DFT results

ordered ZnS<sub>0.75</sub>Se<sub>0.25</sub> in P3m1
functional: r2SCAN
volume: 20.3 Å³/atom

Cu2PbGe3As6 in P1
functional: PBEsol
volume: 23.0 Å³/atom

Ti<sub>6</sub>RuAlC<sub>4</sub> in P-6m2
functional: PET-MAD-S 1.6 (machine-learned potential)
volume: 12.3 Å³/atom

BaZnF<sub>4</sub> in Cmcm
functional: PBEsol
volume: 14.4 Å³/atom
measured: BaZnF4 (Cmc21): volume = 14.87 Å³/atom (200 K, diffraction)

HfSe<sub>2</sub>Cl<sub>2</sub> in P-1
functional: rVV10
volume: 25.5 Å³/atom

B1 LiBr
functional: PET-OMAD-S (machine-learned potential)
volume: 19.8 Å³/atom
measured: volume = 20.81 Å³/atom (diffraction)

Na<sub>3</sub>TlI<sub>4</sub> in Cmmm
functional: LDA
volume: 33.0 Å³/atom

VAu<sub>2</sub> in I4/mmm
functional: PBEsol
remark: not the ground state
volume: 15.9 Å³/atom
measured: VAu2 (Cmcm): volume = 15.93 Å³/atom (diffraction)

ordered HgSe<sub>0.75</sub>Te<sub>0.25</sub> in R3m, +2.4% biaxial strain in the (11-20) plane
functional: r2SCAN
volume: 31.7 Å³/atom

Ca<sub>2</sub>Au<sub>3</sub>Si in R-3m
functional: SG4
volume: 19.6 Å³/atom

NbAu<sub>6</sub>Ga in P4/mmm
functional: MACE-MPA-0 (machine-learned potential)
volume: 17.8 Å³/atom

Cs<sub>2</sub>SeI<sub>4</sub> in I4/mmm
functional: TM
volume: 49.9 Å³/atom

La3RhAl3Ge2 in P-62m
functional: PBEsol
volume: 21.8 Å³/atom

W<sub>2</sub>AlC in P6<sub>3</sub>/mmc, -2.25% biaxial strain in the (10-10) plane
functional: HSE12s
volume: 12.7 Å³/atom

PbSiS₂Se₂ in C2, no. 5
functional: PET-OMAD-S (machine-learned potential)
volume: 27.4 Å³/atom

FeB<sub>2</sub> in Pmmn
functional: LDA
volume: 7.4 Å³/atom
measured: FeB2 (P6/mmm): volume = 8.12 Å³/atom (diffraction)

ordered LaTa<sub>0.5</sub>Nb<sub>1.5</sub>Co<sub>2</sub> in C222
functional: PET-OMat-S (machine-learned potential)
volume: 19.2 Å³/atom

KMgPCl<sub>6</sub> in P312
functional: vdW-DF3-opt1
volume: 26.0 Å³/atom

CdInPS in R3m
functional: PET-OMAD-S (machine-learned potential)
volume: 25.1 Å³/atom

Sr<sub>3</sub>OTe<sub>2</sub> in P-3m1
functional: mBEEF
volume: 30.4 Å³/atom

Ti<sub>3</sub>Mo in Immm
functional: AM05
volume: 16.0 Å³/atom

BaMgAl3 in I-4m2
functional: SevenNet-l3i5 (machine-learned potential)
volume: 25.1 Å³/atom

Ta<sub>2</sub>Cu<sub>2</sub>In in I4/mmm
functional: PET-OMAD-S (machine-learned potential)
volume: 16.3 Å³/atom

Ti<sub>3</sub>Cu<sub>2</sub> in I4/mmm, at 8 GPa
functional: EAM (force field)
volume: 14.5 Å³/atom